Computed values

PBE predicts that germanium (Ge) [Ia-3] has an average volume per atom of 22.3 A^3/atom. Experimentally, Ge (Fd-3m) has a volume of 22.64 Å³/atom (298 K, diffraction).
PBE+D3(BJ) predicts that In9Al2GaTe3Se9 [P31m] (-1% biaxial strain in the (0001) plane) has an average volume per atom of 29.4 A^3/atom.
LAK gives fluorite ceria [Fm-3m] (at p = 16 GPa) an average volume per atom of 12.8 A^3/atom. As measured, CeO2 (Fm-3m) at ambient pressure has a volume of 13.20 Å³/atom (diffraction).
r2SCAN+D3(BJ) gives indium nitride (InN) an average volume per atom of 15.5 A^3/atom. In experiments on it, the volume is 15.39 Å³/atom (diffraction).
LDA gives BAl3N4 [Cm] an average volume per atom of 9.0 A^3/atom.
PBEsol predicts that GeBi2S2Te2 [I-4m2] (at p = 4 GPa) has an average volume per atom of 25.3 A^3/atom.
PBE predicts that Sc4InB2N7 [Cm] has an average volume per atom of 11.8 A^3/atom.
PBEsol predicts that ordered Cd0.375Mg0.625S [P3m1] has an average volume per atom of 23.4 A^3/atom.
LDA gives InGaAl2O6 [R3] (-3.6% biaxial strain in the (0001) plane) an average volume per atom of 9.0 A^3/atom.
r²SCAN gives Ba2SbTaO6 [Fm-3m] (at p = 10 GPa) an average volume per atom of 14.5 A^3/atom.
LDA predicts that the Ni-Hg-Sn compound Ni4Hg3Sn3 [P2/m] (-0.75% biaxial strain parallel to (001)) has an average volume per atom of 16.8 A^3/atom.
PET-OMAD-S (machine-learned potential) gives the yttrium indium aluminum nitride YInAlN3 [Imm2] (at p = 16 GPa) an average volume per atom of 10.9 A^3/atom.